formula  space group  system  method  remark  result  expt.
In3Al2As5  Cm  -1.5% biaxial strain in the (001) plane  r²SCAN  -  longest distance from In to its first shell of neighbours 2.646 Å; strain normal to the (001) plane 1.299 %  -
AuBiOSe  R3m  -  PBE  -  volume 20.3 Å³ per atom  -
Cu2Cr3O7  P2_1/m  -  PBE+U  -  lattice constant a 7.404 Å; lattice constant b 3.877 Å; lattice constant c 9.299 Å; β of the conventional cell 97.60 °  -
Li2LuBiS4  C2/m  -  SevenNet-l3i5+D3(BJ) (machine-learned potential)  -  energy of formation -1.43 eV per atom  -
PbSnS2  R-3m  -  PBEsol  -  shear modulus (Hill average) 33.62 GPa; Young's modulus (Hill average) 85.01 GPa; elastic constant C11 102.5 GPa; elastic constant C12 30.43 GPa; elastic constant C13 47.02 GPa; elastic constant C33 87.35 GPa  -
HfZr2TiO8  P2  +1.5% [010]/[001] shear strain  r²SCAN  -  mean distance to the nearest neighbour 2.005 Å; shortest distance from Hf to its first shell of neighbours 2.019 Å; longest distance from Hf to its first shell of neighbours 2.148 Å  -
La3TiO6  Pm  -  PBEsol+U  -  largest spin moment on one atom 0.729 μB  -
BaPb2Sn3O9  P4/mmm  -  PBEsol  doubtful  hole mass (harmonic mean over directions) 1.711 m_e  -
Pb4SSe3  P4/mmm  -4.5% strain applied along the [001] axis  GFN1-xTB (tight binding)  -  energy relative to the unstrained cell 53.36 meV/atom; uniaxial stress, positive in tension -16.20 GPa  -
Ta2VN3  P-6  +0.8% strain applied along the [1-100] axis  PBEsol  -  mean transverse strain -0.210 %  -
CsRbSn2I6  P4/mmm  -  HSE06  -  calculated band gap 1.00 eV  Cs0.5Rb0.5SnI3 (alloy, Pnma): band gap = 1.5 eV (film, photoluminescence peak)
La7Fe2Pb  P4/mbm  -  PBE  -  net moment 0.00 μB per atom  -
TiCoPtAl  Pmmm  -  PBEsol  -  density of states within about 0.2 eV of the Fermi level 0.745 states/eV per atom; mean Fermi velocity 3.114 10⁵ m/s; spin polarisation near the Fermi level 26.89 %; largest spin moment on one atom 0.858 μB  -
Pd4SiGe3  I4mm  -  MACE-MPA-0 (machine-learned potential)  -  elastic constant C44 44.23 GPa; Poisson's ratio (Hill average) 0.364; longitudinal speed of sound in a polycrystal 4.165 km/s; transverse speed of sound in a polycrystal 1.925 km/s; elastic Debye temperature 258.9 K  -
SnSTe  R3m  -  PBE  -  density of states within about 0.2 eV of the Fermi level 0.629 states/eV per atom; mean Fermi velocity 5.757 10⁵ m/s  -
BO2N  -  sheet, -0.5% in-plane uniaxial strain perpendicular to the shortest lattice vector  PBEsol  -  lattice constant a 2.334 Å; lattice constant b 2.736 Å; mean distance to the nearest neighbour 1.434 Å; height between the outermost atoms 2.622 Å; shortest distance from O to its first shell of neighbours 1.370 Å; longest distance from O to its first shell of neighbours 1.497 Å  -
GaAl2N3  P3m1  -  PBE  -  shear modulus (Hill average) 114.2 GPa; Young's modulus (Hill average) 284.5 GPa; elastic constant C11 355.7 GPa; elastic constant C12 122.6 GPa; elastic constant C13 90.61 GPa  -
Au8Sb3As  P4mm  -  SevenNet-l3i5 (machine-learned potential)  without LO-TO splitting  top optical phonon 123 cm⁻¹  -
In2Si2O7  C2/m  -3% biaxial strain in the (100) plane  PET-OMat-S (machine-learned potential)  -  energy relative to the unstrained cell 15.80 meV/atom; mean in-plane stress, positive in tension -6.946 GPa  -
Pd6Ge2Si  P-62m  -  LAK  -  density of states within about 0.2 eV of the Fermi level 0.243 states/eV per atom  -
CdZnO2  Cmmm  -  HSE06  -  calculated band gap 1.57 eV  -
Pb2TiTaO6  P4/mmm  +1.6% strain applied along the [110] axis  LDA  -  density of states within about 0.2 eV of the Fermi level 0.269 states/eV per atom; energy relative to the unstrained cell 1.488 meV/atom; uniaxial stress, positive in tension 2.734 GPa  -
NbSe2  -  sheet, uniaxial Δa/a_0 = +3%, with a the shortest lattice vector  r²SCAN  -  density of states within about 0.2 eV of the Fermi level 0.674 states/eV per atom; energy relative to the unstrained cell 6.746 meV/atom; uniaxial stress, positive in tension 2.185 N/m  -
HgZnSe2  P3m1  -  TPSS  -  volume 26.7 Å³ per atom  -
tetragonal Ruddlesden-Popper Sr3Hf2O7  -  -  PBEsol  -  mean electron mass 0.49 electron masses  -
NbS2  P63/mmc  -  r²SCAN+rVV10  -  volume 19.4 Å³ per atom  -
GeZrO3  Pm-3m  -  RPBE  -  bulk modulus 157 GPa  -
InBNP  P-6m2  at 1 GPa  PBE+D3(BJ)  doubtful  calculated band gap 0.40 eV  -
NbIr3  Pm-3m  at 7.5 GPa  optB88-vdW  -  bulk modulus 351 GPa  -
CdZn4S5  I-4m2  -  PBEsol  -  density 4.379 g/cm³; mean distance to the nearest neighbour 2.344 Å; lattice constant a 3.842 Å; lattice constant c 27.45 Å; mean distance from the S site to its 4 nearest neighbours 2.363 Å  -
Ni3CoAl6  P3m1  -  PET-OMat-S (machine-learned potential)  -  volume 13.8 Å³ per atom  -
NaLi2F3  I4/mmm  -  PBEsol  -  mean electron mass 0.71 electron masses  -